Simulation summary

r2SCAN meta-GGA gives YGaAl2N4 in C2/m a cell volume per atom of 10.2 Å^3/atom.

MACE-MPA-0 (machine-learned potential) predicts that Pb2CuCdO4 in P4/mmm (at 1.5 GPa) has a cell volume per atom of 16.7 Å^3/atom.

GGA-PBEsol predicts that Nb2O5 in Pbam has a cell volume per atom of 17.2 Å^3/atom. When Nb2O5 (C2/c) is measured, the volume is 11.91 Å³/atom (diffraction).

GGA-PBEsol gives RuCoNiSi6 in Imm2 (at 4 GPa) a cell volume per atom of 13.2 Å^3/atom.

GGA-PBEsol predicts that CoPtNi2Si4 in Pm (-0.8% uniaxial strain along [100]) has a cell volume per atom of 12.5 Å^3/atom.

DFT-LDA predicts that monoclinic InSe has a cell volume per atom of 25.0 Å^3/atom.

PET-OMAD-S (machine-learned potential) gives ordered Ge0.75Si0.25O2 in C2/m (+2% uniaxial strain along [001]) a cell volume per atom of 9.1 Å^3/atom.

GGA-PBEsol predicts that K2PdAgF6 in Fm-3m has a cell volume per atom of 15.8 Å^3/atom.

MACE-MPA-0 (machine-learned potential) predicts that Sc5AlN6 in P-3m1 has a cell volume per atom of 11.0 Å^3/atom.

SevenNet-l3i5 (machine-learned potential) predicts that Zr2CN in P4/mmm (-2.4% biaxial strain in the (001) plane) has a cell volume per atom of 12.3 Å^3/atom.

GGA-PBEsol predicts that ordered Sn0.5Si1.5GeC in Cmm2 has a cell volume per atom of 16.2 Å^3/atom.

GGA-PBEsol predicts that Sr2MnNiO6 in P4/mmm has a cell volume per atom of 10.8 Å^3/atom.